Calculated properties

formula; space group; case; theory; remark; result; experiment
ZnRhF6; R-3, rhombohedral; +2.4% biaxial strain in the (0001) plane, other dimensions held; HISS; -; net magnetic moment 0.1 μB/atom; -
BaTeSe2; P4mm; -; PBEsol; -; volume 30 Å³/atom; -
FeInF6; R-3; -; HSE06; "not the ground state; without LO-TO splitting"; highest zone-center phonon frequency 638 cm-1; -
Ti4N3O; Cmmm, orthorhombic; -; AM05; -; density of states within about 0.2 eV of the Fermi level 0.387 states/eV per atom; -
LaPt2PdSi2; P-3m1, trigonal; -; r2SCAN; -; volume 18 Å³/atom; -
TiW; I4/mmm, tetragonal; -; HISS; -; density of states within about 0.2 eV of the Fermi level 0.992 states/eV per atom; -
YGa3Al2N6; P-4m2, tetragonal; on the lattice of ScGa3Al2N6; HSE06; -; calculated smallest direct gap 3.082 eV; -
Y2ScInN4; P4/mmm, tetragonal; +3% biaxial strain in the (001) plane; vdW-DF3-opt1; -; lowest optical phonon at the zone centre (negative if imaginary) -240.7 cm⁻¹; -
LaBiAl2O6; I4mm; -; PBEsol+D3(BJ); doubtful: it includes the strain energy of another functional's geometry; formation energy -2.9 eV/atom; -
La2SbAs; R-3m; -; HSE06; doubtful: it includes the strain energy of another functional's geometry; formation energy -1.7 eV/atom; -
Li2InGaTe4; I-4, tetragonal; -; TPSS; -; calculated band gap 1.8 eV; -
2H-WSe2; -; +1.5% shear strain between [11-20] and [0001]; r²SCAN+D3(BJ); -; "lowest optical phonon at the zone centre (negative if imaginary) 21.93 cm⁻¹; mean lattice thermal conductivity at 300 K 39.05 W/(m K); lattice thermal conductivity across the c axis at 300 K 57.31 W/(m K); lattice thermal conductivity along the c axis at 300 K 2.521 W/(m K); mean lattice thermal conductivity at 300 K with a single isotope of each element 42.10 W/(m K)"; unstrained WSe2 (P63/mmc): thermal conductivity 2.45 W/(m K) (along c, 295 K, time-domain thermoreflectance), thermal conductivity 40 W/(m K) (in the basal plane, 295 K, time-domain thermoreflectance), thermal conductivity 2 W/(m K) (along c, bulk)
rhombohedral GeTe; -; +2% uniaxial strain along [11-20]; r2SCAN; -; mean transverse strain -0.617 %; -
SiC; P3m1, trigonal; +3% uniaxial strain along [11-20]; PBEsol; -; calculated band gap 1.3 eV; unstrained SiC (4H): band gap 3.2 eV (approximate value)
Pb4CdS4Se; R3m, rhombohedral; -; SevenNet-l3i5 (machine-learned potential); without LO-TO splitting; highest zone-center phonon frequency 236 cm-1; -
SnZnTe2; P3m1, trigonal; -; rVV10; doubtful: the gap is so narrow that the bands may be crossed or inverted; calculated band gap 0.0 eV; -